Calculated properties

Formula	Space group	System	Functional	Result	measured
tetragonal Be4NaAs3	P4/mmm, No. 123	-	sX-LDA	theoretical lowest direct band-gap energy E_dir 1.317 eV	-
cubic hafnium orthosilicate (HfSiO4)	F-43m, No. 216	[110] axis strained uniaxially by +1.2%	evGW0@r2SCAN	theoretical lowest direct band-gap energy E_dir 7.416 eV	-
ZnScAlSe2Te2	C2	-	GW (G0W0@HSE06)	theoretical lowest direct band-gap energy E_dir 2.575 eV	-
cubic barium hexafluorostannate (BaSnF6)	Fm-3m, No. 225	-0.8% equibiaxial strain in (111)	GW (G0W0@r2SCAN)	theoretical lowest direct band-gap energy E_dir 10.46 eV	-
C16H48Ge4In2P2	P-1	-	r2SCAN+rVV10	theoretical lowest direct band-gap energy E_dir 4.061 eV	-
Hg3HfSe2Br6	P21/c	-	DFT-PBEsol	theoretical lowest direct band-gap energy E_dir 2.151 eV	-
triclinic C18H16N2O4	P-1, No. 2	-	EV93	theoretical lowest direct band-gap energy E_dir 2.659 eV	-
orthorhombic barium silicide	Pnma, No. 62	P = 8 GPa	hybrid DFT (HSE06)	theoretical lowest direct band-gap energy E_dir 1.107 eV	BaSi2 (Pnma): smallest direct gap 1.39 eV (film, 500 nm, 295 K, direct absorption edge from photocurrent spectrum)
C4H6O2	P21/c	-	LMBJ	theoretical lowest direct band-gap energy E_dir 4.779 eV	-
trigonal zinc(II) sulfide (ZnS)	P3m1, No. 156	-	HISS	theoretical lowest direct band-gap energy E_dir 3.931 eV	ZnS (zincblende, F-43m): band gap 3.54 eV (300 K, direct)
trigonal CaSbAsO6	P312, No. 149	-	evGW0@r2SCAN	theoretical lowest direct band-gap energy E_dir 6.317 eV	-
rhombohedral TaLuMg2O6	R3, No. 146	-	DFT (LDA)	theoretical lowest direct band-gap energy E_dir 4.367 eV	-
C2H12Ga2N2	P21/c	+1.5% shear strain between [001] and [010]	DD-r2SCANH	theoretical lowest direct band-gap energy E_dir 7.864 eV	-
orthorhombic AgCNS	Pnnm, No. 58	[001] axis strained uniaxially by -1%	GW (G0W0@r2SCAN)	theoretical lowest direct band-gap energy E_dir 3.910 eV	-
triclinic Cd4ZnS4Se	P1, No. 1	[010] axis strained uniaxially by -1%	hybrid DFT (HSE06)	theoretical lowest direct band-gap energy E_dir 2.109 eV; ΔE vs. the undeformed cell 0.539 meV per atom; σ (uniaxial, tension positive) -0.569 GPa	-
monoclinic Al2Ga2P3Sb	Cm, No. 8	-	DFT (r2SCAN)	theoretical lowest direct band-gap energy E_dir 1.140 eV	-
C2H2N4O12	P21/c	+2.4% biaxial strain in the (010) plane	HSE06+D3(BJ)	theoretical lowest direct band-gap energy E_dir 6.007 eV	-
triclinic C3H5N9	P-1, No. 2	+1.5% equibiaxial strain in (001)	HSEsol	theoretical lowest direct band-gap energy E_dir 4.750 eV; hole effective mass (harmonic mean over directions) 5.243 m_e	-
Ca2BiNbO6	C2/m	-3% uniaxial strain along [010]	DFT-PBEsol	theoretical lowest direct band-gap energy E_dir 2.009 eV	-
triclinic Ga2TeSe2	P1, No. 1	(001) plane strained biaxially by +2.4%, remaining dimensions unchanged	hybrid DFT (HSE06)	theoretical lowest direct band-gap energy E_dir 1.954 eV	-
tetragonal tetrabromomethane (CBr4)	I-42m, No. 121	-	evGW@r2SCAN	theoretical lowest direct band-gap energy E_dir 6.862 eV; median energy of optical excitations 13.81 eV	-
monoclinic SbAs3S4Te2	Cm, No. 8	-	hybrid DFT (HSE06)	theoretical lowest direct band-gap energy E_dir 1.090 eV; hole effective mass (harmonic mean over directions) 0.805 m_e	-
monoclinic GaInPAs	Cm, No. 8	[001] axis strained uniaxially by +2%	HSE06@PBE	theoretical lowest direct band-gap energy E_dir 0.636 eV	-
alpha-trizinc diphosphide	-	P = 10 GPa	hybrid DFT (HSE06)	theoretical lowest direct band-gap energy E_dir 1.126 eV	Zn3P2 (tetragonal, P42/nmc) at ambient pressure: band gap 1.5 eV (direct)